Simulation summary

1. wurtzite CdSe in P6_3mc, under biaxial strain of +1.6% in the (0001) plane: PW91 (remark: without LO-TO splitting) top zone-centre optical mode 181 cm-1
2. Ni2Zn2SbAs in P4mm: r2SCAN electronic DOS in a window of about ±0.2 eV centered on the Fermi energy 0.394 states/eV per atom
3. LiBiCl4, sheet: PBEsol lattice constant a 3.906 Å, cell length b 6.643 Å, average nearest-neighbor distance 2.632 Å, thickness between the outermost atoms 3.093 Å
4. titanium silicide TiSi2 in Fm-3m: r2SCAN electronic DOS in a window of about ±0.2 eV centered on the Fermi energy 0.685 states/eV per atom, Fermi velocity averaged over the Fermi surface 5.299 10⁵ m/s, spin polarisation in the vicinity of the Fermi level 31.11 %, maximum local spin moment 0.584 μB
5. C15 PbAu2, under biaxial strain of +2.4% in the (110) plane: r2SCAN theoretical density 15.03 g/cm^3, average nearest-neighbor distance 2.974 Å, shortest bond length from Au to its first coordination sphere 2.767 Å, longest Au–X distance (X = first-shell neighbor) 2.913 Å, (110) out-of-plane strain -2.753 %
6. Al3BN4 in Cmc2_1: r2SCAN electron effective mass m* 0.56 m_e
7. SnSiO4 in P2_1, +4.5% uniaxial strain parallel to [010]: PBE calculated energy band gap 2.58 eV
8. barium titanium tin oxide Ba2TiSnO6 in Pmm2, under biaxial strain of +1.2% in the (100) plane: PBE volume per atom 14.3 A^3/atom
9. CsLuS2 in R-3m: revPBE+D3(BJ) calculated minimum direct band gap 2.826 eV
10. zirconium titanium selenide ZrTiSe4 in I-4m2, under biaxial strain of +3% in the (001) plane: GFN1-xTB (tight binding) volume per atom 24.2 A^3/atom; vs experiment: unstrained ZrTiSe4 (P2/m): volume 23.13 Å³/atom (diffraction)
11. Al4PAs3 in R3m: PBEsol (remark: without LO-TO splitting) top zone-centre optical mode 431 cm-1
12. tin germanide SnGe3 in R3m, under biaxial strain of +1% in the (11-20) plane: PBEsol length of lattice vector c 20.70 Å, theoretical density 5.348 g/cm^3, average nearest-neighbor distance 2.522 Å, shortest bond length from Sn to its first coordination sphere 2.603 Å, longest Sn–X distance (X = first-shell neighbor) 2.666 Å, (11-20) out-of-plane strain -0.590 %
13. Ir-Cu compound IrCu3 in R-3m: PBEsol (remark: doubtful: it includes the strain energy of another functional's geometry) ΔH_f 0.09 eV per atom
14. Pb6OTe5 in C2/m: r2SCAN directionally averaged hole effective mass (harmonic mean) 0.203 m_e
15. Mg6SeSTe4 in P3: TPSS directionally averaged hole effective mass (harmonic mean) 0.518 m_e
16. MoNbSSe3 in P3m1, +1% uniaxial strain parallel to [1-100]: PBE+D3(BJ) electronic DOS in a window of about ±0.2 eV centered on the Fermi energy 0.463 states/eV per atom, strain energy per atom 0.835 meV per atom, applied uniaxial stress (σ > 0 for tension) 1.523 GPa
17. ZrMo2N3 in P6322, +2.4% biaxial strain in the (11-20) plane: LDA volume per atom 10.6 A^3/atom
18. molybdenum titanium nitride MoTi2N3 in P-3m1: PET-MAD-S 1.6 (machine-learned potential) ΔH_f -1.41 eV per atom
19. InGaSSe in P-6m2: PBE+D3(BJ) ΔH_f -0.55 eV per atom
20. MoSeTe in P-6m2: LDA ΔH_f -0.50 eV per atom
21. Mg4SeTe3 in P3m1, under biaxial strain of -0.5% in the (0001) plane: GW (G0W0@PBE) calculated energy band gap 3.33 eV
22. SnZnCu2S3Se in P1: r2SCAN longest Zn–X distance (X = first-shell neighbor) 2.446 Å
23. Mo2SSe2Te in P3m1, +0.75% biaxial strain in the (0001) plane: PBE+D3(BJ) electron effective mass m* 0.60 m_e
24. InGa2Al3P6 in Pm: HSE06@PBE calculated minimum direct band gap 2.240 eV